Calculated properties

[SevenNet-l3i5 (machine-learned potential)] BaSrRu2O6 (Amm2): enthalpy of formation = -1.69 eV per atom
[PBE] trigonal AlBN2 (P3m1, no. 156), under biaxial strain of -4.5% in the (0001) plane: strain energy = 64.43 meV/atom, average in-plane stress (tensile positive) = -29.37 GPa
[PBE] cubic ordered Al0.25Ga0.75Bi (P-43m, no. 215): D_calc = 6.642 g/cm^3, average nearest-neighbor distance = 2.791 Å, lattice parameter a = 6.448 Å, average distance from the Bi site to its 4 nearest neighbors = 2.792 Å
[PBE+U] hexagonal RbFeAs3O9 (P-6c2, no. 188): maximum local spin moment = 3.760 Bohr magnetons
[r2SCAN] LaLuAl2O6 (P4/nbm), on the lattice of LaBiAl2O6 (remark: doubtful): direction-averaged hole mass mh (harmonic mean) = 1.204 m_e
[PBEsol] orthorhombic Ti2VMn2Zn3 intermetallic (Amm2, no. 38), under biaxial strain of +2% in the (001) plane (remark: doubtful): near-Fermi-level density of states (DOS, window half-width ≈ 0.2 eV) = 0.732 states/eV per atom, spin polarization near the Fermi level = 22.66 %, maximum local spin moment = 2.307 Bohr magnetons, strain energy = 2.803 meV/atom, average in-plane stress (tensile positive) = 1.815 GPa
[r2SCAN] orthorhombic dysprosium ruthenium silicide (DyRuSi) (Pnma, no. 62): magnetic moment = 1.73 μ_B/atom
[PBEsol] Ruddlesden-Popper Sr2ZrO4 (I4/mmm): lowest zone-center optical phonon frequency (negative if imaginary) = -47.14 cm-1
[PBE+D3(BJ)] monoclinic ordered MoS1.5Se0.5 (P21/m, no. 11): lattice parameter a = 5.502 Å, length of lattice vector b = 3.179 Å, length of lattice vector c = 12.28 Å, D_calc = 5.673 g/cm^3, average nearest-neighbor distance = 2.419 Å, β (conventional cell) = 90.44 deg
[SevenNet-l3i5 (machine-learned potential)] rhombohedral magnesium ruthenium oxide (MgRuO3) (R-3, no. 148): lowest zone-center optical phonon frequency (negative if imaginary) = 155.9 cm-1
[PBEsol] rhombohedral ordered AlTe0.5S0.5 (R-3m, no. 166): enthalpy of formation = -0.34 eV per atom
[PET-OMAD-S+D3(BJ) (machine-learned potential)] monoclinic As2SeTe2 (C2/m, no. 12): cell volume per atom = 23.9 Å³/atom
[PBE] tetragonal calcium zinc fluoride (CaZnF4) (P4/mmm, no. 123): enthalpy of formation = -3.01 eV per atom
[LAK] trigonal Zn6S5Te (P3m1, no. 156): computed direct band gap = 1.000 eV
[PBE] shandite (Ni3Pb2S2), under biaxial strain of -1.5% in the (0001) plane: cell volume per atom = 18.0 Å³/atom; vs experiment: unstrained Ni3Pb2S2 (R-3m): volume 17.51 Å³/atom (diffraction)
[LDA] hexagonal LaY intermetallic (P-6m2, no. 187), under biaxial strain of +3.6% in the (0001) plane: cell volume per atom = 32.9 Å³/atom
[RPBE] BaSrTi2O6 (P4/mmm), +1.2% uniaxial strain along [100]: strain energy = 1.521 meV/atom, uniaxial stress σ (positive in tension) = 3.163 GPa
[PET-OMat-S+D3(BJ) (machine-learned potential)] hexagonal WSeTe (P63mc, no. 186), under biaxial strain of +1.5% in the (0001) plane: strain energy = 5.775 meV/atom, average in-plane stress (tensile positive) = 2.610 GPa
[PBE0@PBE] triclinic ordered CdSi0.75Ge0.25N2 (P1, no. 1): computed direct band gap = 3.752 eV
[r2SCAN] Co2PtAl4 (Cm): enthalpy of formation = -0.54 eV per atom
[PBEsol] monoclinic RuNi2Cu2 intermetallic (C2/m, no. 12), under biaxial strain of +3% in the (100) plane: largest Ni–ligand distance in the first coordination shell = 2.660 Å, lattice strain Δd/d0 of the (100) planes = -3.834 %
[SevenNet-l3i5 (machine-learned potential)] LiSbO2 (C2/c): cell volume per atom = 12.7 Å³/atom
[optB86b-vdW] ε-niobium mononitride, P63/mmc starting geometry (form 1): near-Fermi-level density of states (DOS, window half-width ≈ 0.2 eV) = 0.566 states/eV per atom
[PBE] PbAl2HfO6 (Imm2), -3% biaxial strain in the (010) plane, other dimensions held: average nearest-neighbor distance = 1.947 Å, shortest bond length from O to its first coordination sphere = 1.853 Å, largest O–ligand distance in the first coordination shell = 2.115 Å
[rev-vdW-DF2] tetragonal cadmium tin oxide (CdSnO2) (P4mm, no. 99), 1.5 GPa: me* = 0.36 m_e
[PBE] cubic cesium molybdenum lithium fluoride (Cs2MoLiF6) (Fm-3m, no. 225): cell volume per atom = 17.0 Å³/atom
[LDA] tetragonal BaFCl (P4/nmm, no. 129), in the unit cell of PbFCl: me* = 0.46 m_e
[PBEsol] β-germanium(IV) nitride, +1.5% strain applied along the [0001] axis: cell volume per atom = 12.7 Å³/atom
[LDA] trigonal manganese zinc telluride (Mn2ZnTe3) (P-3m1, no. 164), uniaxial [0001] strain of -1.5%, laterally clamped: computed energy band gap = 0.00 eV
[LDA] NbW3Se8 (Imm2), at 6 GPa: computed energy band gap = 0.00 eV
[SevenNet-l3i5 (machine-learned potential)] orthorhombic AuTe2I (Pmma, no. 51), under biaxial strain of -1% in the (001) plane: cell volume per atom = 32.4 Å³/atom; vs experiment: unstrained AuTe2I (Pmma): volume 30.24 Å³/atom (diffraction)
[MACE-MPA-0+D3(BJ) (machine-learned potential)] monoclinic AuP2SbSe6 (C2, no. 5) (remark: without LO-TO splitting): top zone-centre optical mode = 425 cm-1